Computed values

As measured, unstrained CaB2SnO6 (R-3) has a volume of 10.96 Å³/atom (diffraction). According to CHGNet 0.3.0 (machine-learned potential), CaB₂SnO₆ (R-3, no. 148) (-1.5% (10-10) biaxial strain) has an atomic volume of 11.2 Å3/atom. According to Tersoff (force field), Ge3Si5 (Amm2) has an atomic volume of 21.0 Å3/atom. According to PBEsol, SnSi₅ (P-3m1, no. 164) has an atomic volume of 22.1 Å3/atom. According to PBEsol, MgZnO2 (R-3m) has an atomic volume of 9.5 Å3/atom. At the r²SCAN level, MgPb₂O₃ (P4mm, no. 99) shows a computed direct band gap of 2.341 eV. At the r²SCAN level, KH₂PO₃Te (Cm, no. 8) (ε_[010] = -1.2%, uniaxial) shows an electron effective mass of 0.69 m0. According to PBEsol, Ta₅TiC₃N₃ (Imm2, no. 44) has an electronic DOS in a window of about ±0.4 eV centered on the Fermi energy of 0.442 states/eV per atom. At the PET-OMAD-S (machine-learned potential) level, GaInAsSb (P3m1, no. 156) shows an atomic volume of 28.4 Å3/atom. According to optB88-vdW, W2VN3 (P-6) has an electronic DOS in a window of about ±0.2 eV centered on the Fermi energy of 0.763 states/eV per atom. At the PBE0@PBE level, gamma-lithium beryllium silicate (-1% (001) biaxial strain) shows a computed direct band gap of 8.441 eV. At the GW (G₀W₀@PBE) level, SiGe (Pmna, no. 53) shows a computed direct band gap of 1.014 eV. According to PBE, NiRhCuAl (F-43m, no. 216) (remark: doubtful) has an electronic DOS in a window of about ±0.2 eV centered on the Fermi energy of 0.719 states/eV per atom. At the PBEsol+U level, rutile cobalt(II) fluoride (-2.4% (001) biaxial strain) shows a net magnetization of 0.00 μB/atom. At the PET-OMat-S (machine-learned potential) level, MgZn₂O₃ (C2/m, no. 12) (ε_[100] = +0.8%, uniaxial) shows an atomic volume of 10.1 Å3/atom. At the HSE06@PBE level, a 2D sheet of YOCl (yttrium oxychloride) shows a valence band maximum below the vacuum level of 8.45 eV. According to r²SCAN, HfWTi₂O₈ (Cmmm, no. 65) (ε_[100] = -2%, uniaxial) has a longest O bond length in the first coordination shell of 2.096 Å and a mean lateral strain ε_lat of 0.320 %. At the PBEsol level, a 2D sheet of C (carbon) (in-plane strain: +0.5%, biaxial) shows a workfunction of 4.35 eV. Experimentally, unstrained ZnSe (zincblende, F-43m) has a bulk modulus of 62 GPa (ultrasonic). According to PET-OMat-S (machine-learned potential), ZnSe (zinc selenide) (F-43m, no. 216) (using the ZnS cell parameters) has a bulk modulus of 109 GPa. Experimentally, Y2C3 (I-43d) has a density of 5.09 g/cm³ (Pu2C3 type, X-ray density; prepared at 70 kbar, 1300 C, X-ray diffraction) and a = 8.226 Å (polycrystal, powder X-ray diffraction). At the r²SCAN level, Pu2C3-type yttrium sesquicarbide shows a density ρ of 5.071 g/cc, a mean nearest-neighbour distance of 1.803 Å, a lattice constant a of 8.244 Å and a mean distance d_avg of the 9 nearest atoms from the Y site of 2.653 Å. As measured, unstrained LaNbO4 (monoclinic fergusonite, C2/c) has a band gap of 4.35 eV (powder, UV-vis diffuse reflectance). According to PBE, fergusonite LaNbO4 (C2/c) (+3% biaxial strain in the (001) plane, other dimensions held) has a computed band gap of 3.85 eV. According to HSE06@PBE, NaO (sodium peroxide) (Immm, no. 71) (-1.2% (010) biaxial strain) has a computed direct band gap of 4.071 eV. According to LDA, MnCrGe2 (Fm-3m) has a net magnetization of 0.60 μB/atom. In the lab, Li3As (P63/mmc) shows a volume of 16.27 Å³/atom (diffraction). At the PBE level, Li3As (Fm-3m) shows an atomic volume of 14.4 Å3/atom. According to HSE06, CuCrS₂ (copper chromium disulfide) (R3m, no. 160) (+2% (0001) biaxial strain) has a net magnetization of 0.75 μB/atom. At the PBEsol level, Cd₃Zn₃SSe₅ (P3m1, no. 156) shows a computed direct band gap of 0.516 eV. Experimentally, AlP (cubic, F-43m) has a density of 2.4 g/cm³ (300 K). According to r²SCAN, wurtzite AlP (P63mc) has a density ρ of 2.348 g/cc, a mean nearest-neighbour distance of 2.367 Å, a lattice constant a of 3.862 Å, a cell length c of 6.347 Å and a min. NN distance for Al of 2.367 Å. According to PET-OMat-S (machine-learned potential), Ge₃Si₃N₈ (R-3m, no. 166) has a formation energy of -0.43 eV/atom. In experiments on GeS2 (P21/c), the formation enthalpy is -125 kJ/mol (at 298 K, by fluorine bomb calorimetry). At the r²SCAN+D3(BJ) level, GeS₂ (germanium disulfide) (P4₂/nmc, no. 137) (remark: doubtful: it includes the strain energy of another functional's geometry) shows a formation energy of -0.44 eV/atom. According to PBE, HfNbTi₂O₈ (Pm, no. 6) (under +1.2% shear between [100] and [010]) has a computed band gap of 0.00 eV. According to PBEsol, In5AlP4As2 (Cm) (on the lattice of Ga5AlP4As2) has a mean nearest-neighbour distance of 2.352 Å and a mean distance d_avg of the 4 nearest atoms from the In site of 2.436 Å. According to PBEsol, Ba2SnTiO6 (P4/mmm) (+1.6% biaxial strain in the (001) plane) has a computed band gap of 1.73 eV. According to PBEsol, Cs₂GeF₆ (cesium hexafluorogermanate) (Fm-3m, no. 225) (using the Cs₂SiF₆ cell parameters) has a lowest zone-center optical phonon frequency (negative if imaginary) of 64.29 cm^-1, a direction-averaged optical dielectric constant of 2.152, a static refractive index n(0) averaged over directions of 1.467 and a double refraction (ne − no) of 0.000.